Computed values

Q: What does GGA-PBE give for HfZrAu4(100) surface (No. 12) (8.7 Å film) (remark: doubtful: it includes the strain energy of another functional's geometry)?
A: The surface energy σ is 1.65 J m-2.

Experiment gives bulk HfO2 (P21/c) a band gap of 5.9 eV.
Q: What does vdW-DF-cx give for HfO2(001) surface (No. 61) (10.1 Å film)?
A: The theoretical band-gap energy is 3.29 eV.

Q: What does r²SCAN give for Sn12Si7Ge (Pm)?
A: The theoretical band-gap energy is 0.00 eV.

When bulk SiC (cubic, F-43m) is measured, the smallest direct gap is 6.0 eV (300 K).
Task: estimate the GLLB-SC result for 3C-SiC(110) surface (No. 216) (10.8 Å film, hydrogen-capped).
Answer: theoretical direct gap Eg,dir 3.261 eV

Task: estimate the optB88-vdW result for Nb2AsP(010) surface (No. 44) (6.9 Å film) (remark: doubtful: it includes the strain energy of another functional's geometry).
Answer: surface energy σ 2.50 J m-2

Task: estimate the r²SCAN result for Rb incorporated on the K sublattice in cubic KSF (Fm-3m) (sublattice concentration 1/8).
Answer: substitution energy 0.03 eV

Task: estimate the PET-OMAD-S (machine-learned potential) result for Cd2TeSe (No. 115).
Answer: maximum phonon frequency at Γ (simulation cell) 172.7 cm⁻¹ and CdTe–CdSe mixing energy (F-43m endmembers as reference) 14.38 meV/atom

Task: estimate the GGA-PBEsol result for the point defect Sc_Gd in GdY5 (No. 38) (25% Sc).
Answer: a-axis length 5.581 Å, cell parameter along the b axis 3.579 Å, cell length c 18.58 Å, mean dopant-site bond length (CN = 12) 3.494 Å and relative change in volume per atom -0.995 %